Simulation summary

* TiNb2N3 in P-6m2, on the lattice of TiW2N3: PBEsol electron-phonon resistivity at 300 K 27.1 micro-ohm cm
* ordered Zr<sub>0.75</sub>Hf<sub>0.25</sub> in Pm-3m: r2SCAN lowest ω<sub>opt</sub>(Γ) (< 0 if imaginary) 97.34 1/cm, electron-phonon coupling parameter 1.190, mean free path of electrons at 300 K 2.048 nm
* AgTi in I4<sub>1</sub>/amd: r2SCAN atomic volume 17.2 A^3/atom; vs measured: AgTi (P4/mmm): volume = 17.17 Å³/atom (diffraction)
* B11 ZrAg in P4/nmm: PBEsol atomic volume 19.4 A^3/atom; vs measured: volume = 19.85 Å³/atom (diffraction)
* SbAl<sub>3</sub>As<sub>4</sub> in P-43m: LDA calculated band gap 0.00 eV
* AlSb in F-43m, -1.5% (110) biaxial strain: PBEsol polycrystalline longitudinal sound velocity 4.749 km/s, transverse wave speed c<sub>T</sub> in a polycrystalline solid 2.602 km/s, θ<sub>D</sub>^el 282.5 K; vs measured: unstrained AlSb (F-43m): longitudinal speed of sound = 4.85 km/s (298 K), transverse speed of sound = 2.84 km/s, Debye temperature = 292 K (referred to 0 K)
* B20 CoSi in P2<sub>1</sub>3: PET-OMAD-S (machine-learned potential) (remark: without LO-TO splitting) maximum zone-center phonon frequency (no LO-TO splitting) 435 1/cm; vs measured: highest zone-centre phonon = 420 cm⁻¹ (single crystal, infrared reflectivity)
* cubic InP in F-43m, +2% (111) biaxial strain: r2SCAN direction-averaged hole mass m<sub>h</sub> (harmonic mean) 0.154 m_e, energy relative to the unstrained structure 8.331 meV/atom, mean in-plane stress (negative in compression) 2.758 GPa; vs measured: unstrained InP (F-43m): hole mass = 0.6 m_e (300 K)
* NbWCo<sub>6</sub> in P-6m2: PBE formation energy from the elements -0.12 eV per atom
* ordered Ga<sub>0.5</sub>Al<sub>0.5</sub>As in I-42d, at the lattice parameters of GaAlP<sub>2</sub>: LDA (remark: doubtful) electron effective mass 0.30 m_e
* hexagonal WC: PBEsol lowest ω<sub>opt</sub>(Γ) (< 0 if imaginary) 591.5 1/cm, 300 K lattice-scattering resistivity in the basal plane 11.08 micro-ohm cm, phonon-limited resistivity along the c axis at 300 K 11.22 micro-ohm cm, electron-phonon coupling parameter 0.155, mean free path of electrons at 300 K 25.13 nm; vs measured: resistivity = 19 μΩ cm
* HfZrGeSi in P4/mmm: PBEsol (remark: doubtful) c-axis Drude plasma frequency 2.560 eV
* sellaite (MgF<sub>2</sub>), external pressure of 3 GPa: LDA atomic volume 10.4 A^3/atom; vs measured: MgF2 (P42/mnm) at ambient pressure: volume = 10.73 Å³/atom (diffraction)
* ordered AlAs<sub>0.5</sub>Sb<sub>0.5</sub> in P-4m2, +2% (001) biaxial strain: PET-OMat-S (machine-learned potential) lowest ω<sub>opt</sub>(Γ) (< 0 if imaginary) 80.04 1/cm
* wurtzite BeO in P63mc, at 12 GPa: PW91 calculated band gap 8.21 eV; vs measured: BeO (wurtzite, P63mc) at ambient pressure: band gap = 10.6 eV
* Al2PAs in R3m: PET-OMAD-S (machine-learned potential) polycrystalline shear modulus in the Voigt-Reuss-Hill approximation 38.70 GPa, Hill-averaged Young's modulus 99.20 GPa, elastic stiffness constant C<sub>11</sub> 136.1 GPa, elastic stiffness constant C<sub>12</sub> 50.92 GPa, elastic stiffness constant C<sub>13</sub> 41.28 GPa, elastic stiffness constant C<sub>33</sub> 142.4 GPa
* zinc-blende ZnSe in F-43m, +1% biaxial strain in the (111) plane: Stillinger-Weber (force field) lowest ω<sub>opt</sub>(Γ) (< 0 if imaginary) 333.3 1/cm
* AlB2-type NbB2 in P6/mmm, +2% uniaxial strain along [11-20], other dimensions held: r2SCAN electron-phonon resistivity at 300 K 10.9 micro-ohm cm; vs measured: unstrained NbB2 (P6/mmm): resistivity = 32 μΩ cm (300 K)
* B20 PtAl in P213, at 2.5 GPa: PET-OMAD-S (machine-learned potential) polycrystalline shear modulus in the Voigt-Reuss-Hill approximation 74.97 GPa, Hill-averaged Young's modulus 199.4 GPa, elastic stiffness constant C<sub>11</sub> 305.1 GPa, elastic stiffness constant C<sub>12</sub> 141.0 GPa, elastic stiffness constant C<sub>44</sub> 70.59 GPa, isotropic Poisson ratio (VRH) 0.330
* rock-salt MgSe in Fm-3m, at 6 GPa: PBEsol on HSE06 bands + spin-orbit coupling spherically averaged electron mobility μ<sub>n</sub> (300 K) 191.8 cm2/V·s, μ<sub>p</sub> at 300 K (isotropic average) 36.25 cm2/V·s
* hcp Os: PBEsol mass density 22.71 g/cm^3, mean NN distance 2.670 Å, lattice parameter a 2.730 Å, cell length c 4.311 Å, mean Os-site bond distance (CN = 12) 2.700 Å; vs measured: density = 22570 kg/m³ (at STP), a = 2.735, c = 4.318 Å (hcp)
* NbCo<sub>2</sub>Al in P4/mmm, at the lattice parameters of NbRu<sub>2</sub>Al: r2SCAN D(E) averaged from about 0.2 eV below to about 0.2 eV above E<sub>F</sub> 0.463 states/eV per atom, mean carrier speed at the Fermi energy 3.518 10⁵ m/s, spin polarisation in the vicinity of the Fermi level 57.21 %, max. atomic spin moment m<sub>s</sub> 1.343 μ_B; vs measured: unstrained NbCo2Al (Fm-3m): ordered moment = 0.67 μB (for Co)
* hexagonal close-packed Ti, -1.6% (0001) biaxial strain: PBEsol electron-phonon resistivity at 300 K 44.9 micro-ohm cm; vs measured: unstrained Ti (P63/mmc): resistivity = 40 μΩ cm (273 K)
* rock-salt RbBr, external pressure of 4.5 GPa: PET-OMAD-S (machine-learned potential) atomic volume 33.0 A^3/atom; vs measured: RbBr (Fm-3m) at ambient pressure: volume = 40.65 Å³/atom (diffraction)